Computed values

Compound & Space group & Case & Theory & Volume [Å³ per atom] & observed \\
\hline
Pt₃In₂As₄ & Pca2₁, No. 29 & no spin & r2SCAN+rVV10 & 19.1 & - \\
CuNiCoSnS₄ & I-4, No. 82 & - & r2SCAN+rVV10 & 18.9 & - \\
Sc4Ni2C & Fd-3m & - & DFT-PBEsol & 15.7 & - \\
Tm2S3 & Immm & - & DFT-r2SCAN & 24.8 & Tm2S3 (R-3c): volume = 24.11 Å³/atom (diffraction) \\